DFT results

## rhombohedral Ga4PAs2Sb in No. 160
PET-MAD-S 1.6 (machine-learned potential) results
VRH shear modulus G: 38.53 GPa
modulus of elasticity (Hill average): 95.81 GPa
elastic constant C11: 118.1 GPa
elastic constant C12: 36.36 GPa
elastic constant C13: 29.59 GPa
elastic constant C33: 132.9 GPa

## orthorhombic ordered In0.25Ga0.75As in No. 38, substitutional Hg impurity at the In site, 1 of 4 replaced
r²SCAN results
unit-cell edge length a: 4.058 angstrom
b lattice parameter: 8.179 angstrom
cell length c: 11.62 angstrom
mean dopant-site bond length (CN = 4): 2.581 angstrom
volume change per atom: -0.229 %

## hexagonal RhCo(11-20) in No. 187, 4.0 Å thin film
GGA-PBE results
surface energy γ: 2.3 J m-2

## monoclinic Sb4Se2STe3 in No. 12
GGA-PBE results
formation enthalpy: -0.2 eV per atom

## WMo in Cmmm, (010) surface, 9.0 Å film
r²SCAN results
E_vac − E_F: 4.7 eV

## orthorhombic YNiO3 perovskite
HSE results
largest local spin magnetic moment μ_spin: 1.182 μ_B
experiment: YNiO3 (monoclinic perovskite, P21/c): ordered moment 1.4 μB (for Ni, Ni2+ site of charge-disproportionated structure)

## trigonal ordered Sc0.5In0.5N in No. 156
r2SCAN+D3(BJ)-ATM results
B_0: 145 GPa

## trigonal NiCu2Al(11-20) in No. 156, 8.0 Å thin film
GGA-PBE results
calculated E_gap: 0.0 eV

## monoclinic AlBP2(100) in No. 12, 5.9 Å thin film
GGA-PBEsol results
N(E) within ~0.2 eV of E_F: 0.233 states/eV per atom

## cubic Li6ZnCl8 in No. 225, neutral Cl vacancy (6-fold site), 30-atom cell, chemical potentials of the pure elements
SevenNet-0 (machine-learned potential) results
defect formation energy: 2.5 eV

## rhombohedral ordered In0.5Ga0.5Se in No. 160, substitutional Cd impurity at the In site, 1 of 7 replaced
PBE+D3(BJ) results
unit-cell edge length a: 3.915 angstrom
cell length c: 23.90 angstrom
mean dopant-site bond length (CN = 4): 2.635 angstrom
volume change per atom: -0.796 %

## hexagonal MoFe3 in No. 194
GGA-PBEsol results
N(E) within ~0.2 eV of E_F: 1.208 states/eV per atom
spin polarization P close to the Fermi level: -23.42 %
largest local spin magnetic moment μ_spin: 0.409 μ_B

## In, film with its surfaces parallel to the (001) planes, thickness ~13 Å, Sn replacing the outermost In atoms
WC results
N(E) within ~0.2 eV of E_F: 0.353 states/eV per atom

## monoclinic InGa2Al3P2N4 in No. 8
SCAN results
InGa2Al3P6–InGa2Al3N6 mixing energy (P1 endmembers as reference): 275.0 meV per atom

## rock-salt CsI(001), 11.4 Å thin film
GGA-PBE results
E_vac − E_VBM: 5.4 eV
experiment: CsI (Pm-3m): ionisation energy 6.4 eV (photoemission threshold)

## rhombohedral La2FeAlO6 in No. 148, neutral Al vacancy, supercell size: 40 atoms
GGA-PBE results
remark: not the ground state
mean radial shift ⟨Δr⟩ of the defect's first neighbours (negative if inward): 0.210 angstrom
largest displacement of a host atom: 0.249 angstrom

## rhombohedral ordered MgS0.5Se0.5(11-20) in No. 166, 9.4 Å thin film
HSE03 results
calculated E_gap: 1.8 eV

## α-LiAlO2 in R-3m, (11-20) surface, 11.2 Å film
rigid-ion Morse (force field) results
surface energy γ: 2.6 J m-2

## orthorhombic ZnBi in No. 61
DFT-LDA results
volume: 25 Å³ per atom
experiment: ZnBi (P63mc): volume 33.44 Å³/atom (diffraction)

## orthorhombic Na2MgCl4(100) in No. 55, 17.2 Å thin film
GGA-PBEsol results
calculated minimum direct energy gap: 3.969 eV

## monoclinic ordered Ga0.125Al0.875As in No. 12, neutral Al interstitial, 32-atom cell, chemical potentials of the pure elements
GGA-PBEsol results
defect formation energy: 1.0 eV

## hexagonal BeTiB(11-20) in No. 187, 6.6 Å thin film
GGA-PBE results
mean nearest-neighbor separation: 2.002 angstrom
slab thickness d between the centres of the outermost atoms: 5.136 angstrom
shortest nearest-neighbor distance: 1.831 angstrom

## orthorhombic Ti2CoNiSi2(100) in No. 31, 3.7 Å thin film
GGA-PBE results
surface energy γ: 2.3 J m-2

## hexagonal GaS, free-standing 2D crystal, 1L
DFT-LDA results
EA: 3.8 eV

## trigonal In2O3(0001) in No. 152, 9.8 Å thin film
HSE06+D3(BJ) results
calculated minimum direct energy gap: 1.783 eV
experiment: bulk In2O3 (cubic, Ia-3): band gap 2.8 eV (direct)

## ordered Al0.25In0.75Se, substitutional Sn impurity at the In site (site 2 of 3) in a sheet, 1 of 9 replaced
GGA-PBEsol results
total spin magnetic moment of the cell: 1 μ_B
largest local spin magnetic moment μ_spin: 0.103 μ_B

## MgZnCdO3 in Cm
PBE+D3 results
average electron effective mass: 0.19 m_e

## orthorhombic BaTiO3 in No. 25, at a (100) biaxial strain of +0.8%
GGA-PBEsol results
unit-cell edge length a: 3.934 angstrom
b lattice parameter: 3.987 angstrom
cell length c: 4.077 angstrom

## cubic KNaSe(110) in No. 216, 7.7 Å thin film
HSE06@PBE results
E_vac − E_VBM: 4.6 eV

## GeBi4Te7 in P-3m1, neutral Ge interstitial, 36-atom cell, from the pure elements
r²SCAN results
remark: doubtful: it includes the strain energy of another functional's geometry
defect formation energy: 2.3 eV

## Nb(110), 7.0 Å thin film
GGA-PBE results
N(E) within ~0.2 eV of E_F: 1.375 states/eV per atom

## CdSe, (110) film, about 9 Å thick, with Te for the outermost Se
WC results
calculated minimum direct energy gap: 1.193 eV